LaRhIn5 (P4/mmm): theory against experiment

Lattice constant c
- calculated, r2SCAN: 7.637 Å
- calculated, PBEsol: 7.556 Å
- experiment: 7.599 Å (single crystal, single-crystal X-ray diffraction)

Lattice constant a
- calculated, PBEsol: 4.663 Å
- calculated, r2SCAN: 4.707 Å
- experiment: 4.673 Å (single crystal, single-crystal X-ray diffraction)
- experiment: 4.677 Å (single crystal, single-crystal X-ray diffraction)

Band gap
- calculated, WC: 0.00 eV
- calculated, PBE: 0.00 eV
- calculated, LDA: 0.00 eV
- calculated, r2SCAN: 0.00 eV
- calculated, HISS+SOC: 0.00 eV
- calculated, SCAN: 0.00 eV
- calculated, HSE06: 0.00 eV
- calculated, PBEsol: 0.00 eV
- experiment: 0 eV (a metal, no gap)